Calculations on Zn4SSe3 (I-42m) (+2% uniaxial strain along [001]) with DFT-PBEsol yield a volume of 21.6 Å³/atom.
With SevenNet-0+D3(BJ) (machine-learned potential), we obtain for MgGeP2O8 (C2/m) (+2% uniaxial strain along [001]) an energy relative to the unstrained cell of 1.415 meV/atom and a uniaxial stress, positive in tension of 2.105 GPa.
With DFT-HSE06, we obtain for HfTi3Ga2 (P-3m1, #164) a density of states within about 0.2 eV of the Fermi level of 0.689 states/eV per atom.
With r2SCAN+D3(BJ), we obtain for BeCu2SiS4 (I-42m, #121) a static dielectric constant of 8.5.
Calculations on Ti2TaAl5 (Pmm2, #25) with DFT-PBEsol yield a density of states within about 0.2 eV of the Fermi level of 0.476 states/eV per atom, a shear modulus (Hill average) of 84.68 GPa, a Young's modulus (Hill average) of 207.6 GPa, a Poisson's ratio (Hill average) of 0.226, a longitudinal speed of sound in a polycrystal of 6.635 km/s and a transverse speed of sound in a polycrystal of 3.950 km/s.
With LDA (VWN), we obtain for Mg5Ag (R32) (on the lattice of Mg5In) a calculated band gap of 0.00 eV.
With DFT-HSE06, we obtain for Al2B3As3Sb2 (Imm2, #44) (pressure: 8 GPa) a calculated band gap of 0.00 eV.
Calculations on Ag10CoNi (I4/mmm, #139) with DFT-PBEsol yield a magnetic moment of 0.16 μB/atom.
With DFT-HSE06, we obtain for Co4MnFe3 (Im-3m, #229) a magnetic moment of 2.38 μB/atom.
With DFT-PBEsol, we obtain for K3ClBr2 (P-3m1) (at 1 GPa) a static dielectric constant of 4.8.
Calculations on MgZnO2 (R3m, #160) with DFT-PBEsol yield a lattice constant a of 3.234 Å, a lattice constant c of 15.71 Å, a density of 4.260 g/cm³, a mean distance to the nearest neighbour of 1.969 Å, a shortest distance from Mg to its first shell of neighbours of 1.965 Å and a longest distance from Mg to its first shell of neighbours of 1.977 Å.
Calculations on In7P3AsSb3 (R3m, #160) with DFT-r2SCAN (remark: metallic, and in good metals electrons carry most of the heat; the lattice part leaves out scattering by electrons, so may be too high) yield a lowest optical phonon at the zone centre (negative if imaginary) of 23.16 cm⁻¹, a mean lattice thermal conductivity at 300 K of 9.476 W/(m K), a lattice thermal conductivity across the c axis at 300 K of 10.70 W/(m K), a lattice thermal conductivity along the c axis at 300 K of 7.037 W/(m K) and a mean lattice thermal conductivity at 300 K with a single isotope of each element of 9.511 W/(m K).
Calculations on HfAu2Mg (P4/mmm, #123) with r2SCAN-L yield a density of states within about 0.2 eV of the Fermi level of 0.706 states/eV per atom and a mean Fermi velocity of 5.029 10⁵ m/s.
With DFT-PBEsol, we obtain for Ra2YMoO6 (Fm-3m, #225) a density of states within about 0.2 eV of the Fermi level of 0.349 states/eV per atom.
Calculations on NbRh2Hg (I4/mmm) with HSE12 yield a volume of 15.7 Å³/atom.
Calculations on niobium arsenide (NbAs) (I41md, #109) (biaxial ε_∥ = -1%, (110) plane) with vdW-DF3-opt2 yield a volume of 17.1 Å³/atom. Experimentally, unstrained NbAs (I41md) has a volume of 17.39 Å³/atom (diffraction).
With PET-OMAD-S+D3(BJ) (machine-learned potential), we obtain for SrCaNBr (R-3m, #166) an elastic constant C44 of 38.87 GPa, a Poisson's ratio (Hill average) of 0.231, a longitudinal speed of sound in a polycrystal of 5.008 km/s, a transverse speed of sound in a polycrystal of 2.960 km/s and an elastic Debye temperature of 355.0 K.
With vdW-DF-C09, we obtain for alpha-tantalum hemicarbide (biaxial ε_∥ = +1.6%, (11-20) plane) a lowest optical phonon at the zone centre (negative if imaginary) of 116.9 cm⁻¹.
Calculations on Mg2ZnO3 (Immm, #71) with evGW0@r2SCAN yield a calculated band gap of 5.70 eV.
With HISS, we obtain for Sc3Bi2 (R-3m, #166) a volume of 27.1 Å³/atom.
Calculations on MnPtO3 (R-3, #148) with RS-DDH yield a calculated smallest direct gap of 2.132 eV and a largest spin moment on one atom of 4.456 μB.
Calculations on Cu2GaAlSeS3 (P1) with DFT-HSE06 yield a calculated band gap of 2.38 eV.
Calculations on In2AlNAs2 (I-4m2) (+1% biaxial strain in the (001) plane) with DFT-r2SCAN (remark: without LO-TO splitting) yield a highest zone-center phonon of 422 cm-1.
With DFT-r2SCAN, we obtain for AlB2-type vanadium diboride a resistivity at 300 K of 8.0 μΩ cm. Experiment gives it a resistivity of 13 μΩ cm.